First-principles data

DD-RSH-CAM gives 2H-AlP a calculated band gap of 2.87 eV. As measured, AlP (F-43m) has a band gap of 2.45 eV (300 K, indirect).
r2SCAN predicts that the strontium gallium oxide Sr5Ga6O14 [#36] has a calculated band gap of 3.65 eV.
HSE06 predicts that Al1 Ca2 F1 O4 Sr1 [#140] has a calculated band gap of 6.45 eV.
r2SCAN gives TlLuZnS3 [Cmcm] a calculated band gap of 2.63 eV.
HSE06 predicts that Ge1 O2 [#87] has a calculated band gap of 4.15 eV. Experimentally, Ge1 O2 (rutile, P42/mnm) has a band gap of 4.68 eV (10 K, optical absorption).
HSE06 predicts that the aluminum chromium fluoride AlCrF6 [#148] has a calculated band gap of 5.63 eV.
HSE06 predicts that Ta2WMo2O14 [C2/m] has a calculated band gap of 3.34 eV.
HSE06 gives the bismuth iron chloride BiFeCl4 [#126] a calculated band gap of 3.18 eV.
HSE06 predicts that Ba1 Hf1 O9 Si3 [#173] has a calculated band gap of 6.70 eV.
r2SCAN+rVV10 predicts that Be2 Mg1 S2 Se1 [#44] has a calculated band gap of 2.60 eV.
HSE06 gives the cesium sodium lanthanum iodide Cs2NaLaI6 [#225] a calculated band gap of 4.30 eV.
HSE06 gives the neodymium oxide Nd2O3 [#148] (remark: 4f levels left out) a calculated band gap of 5.12 eV. Experiment gives Nd2O3 (P-3m1) a band gap of 4.6 eV.
r2SCAN+rVV10 gives La4Ni2GaSi3BrF [R3m] a calculated band gap of 0.00 eV.
HSE06 gives Al7TiV7BO28 [P1] a calculated band gap of 2.26 eV.
evGW0 predicts that Mg2 S1 Se1 [#166] has a calculated band gap of 3.99 eV.
r2SCANh gives the aluminum vanadium oxide AlVO4 [#152] a calculated band gap of 4.96 eV.
r2SCAN+rVV10 predicts that Al1 Cs1 N5 Si2 W1 [#143] has a calculated band gap of 0.00 eV.
HSE06 gives the sodium indium telluride NaInTe [#62] a calculated band gap of 0.33 eV.
HSE06 predicts that Ba3 Nb6 O26 Si4 [#189] has a calculated band gap of 3.87 eV.
HSE06 predicts that Ac4Ti3O12 [P63] has a calculated band gap of 4.50 eV.
HSE06 gives Li2SrS2 [P-3m1] a calculated band gap of 4.22 eV.
HSE06 predicts that O3-NaCoO2 has a calculated band gap of 4.12 eV.
HSE06+D3 predicts that the gallium aluminum oxide GaAlO3 [#148] has a calculated band gap of 6.31 eV. When GaAlO3 (alloy, R-3c) is measured, the band gap is 6.45 eV (film, XPS energy-loss onset).
GW (G0W0 from r2SCAN) gives Al1 As4 Li1 Si2 [#82] (start: r²SCAN) a calculated band gap of 2.04 eV.